Q: What does HSE06 give for ordered Ge0.75Si0.25 (#31)?
A: The computed Eg^dir is 0.768 eV.

Q: What does HSE06@PBE give for FO2Ta (#131) (at 1.5 gigapascals)?
A: The computed Eg^dir is 4.373 eV.
When FO2Ta (perovskite-type with empty A site, Pm-3m) at ambient pressure is measured, the band gap is 4.1 eV (powder, diffuse reflectance).